Formula & Symmetry & System & Functional & Volume [Å³/atom] & measured \\
\hline
monoclinic NaSbO2 & C2/c & - & r2SCAN & 15.4 & - \\
monoclinic calcium aluminum oxide CaAl2O4 & P21/m & - & MACE-MPA-0 (machine-learned potential) & 10.7 & CaAl2O4 (P21/c): volume 12.76 Å³/atom (diffraction) \\
tetragonal lanthanum gold arsenide LaAuAs & I41md & - & HSE06 & 23.9 & - \\
tetragonal Ag2MgGeS4 & P-42m & - & PET-OMAD-S (machine-learned potential) & 21.8 & - \\
LiCu3 & Pm-3m & - & PBEsol & 11.4 & - \\
tetragonal intermetallic HfPd2 & I4/mmm & - & PBEsol & 16.5 & - \\
trigonal GeSi2 & P-3m1 & external pressure of 1 GPa & r2SCAN & 20.7 & - \\
dry ice (CO2) & - & - & rev-vdW-DF2 & 14.1 & volume 14.82 Å³/atom (150 K, diffraction) \\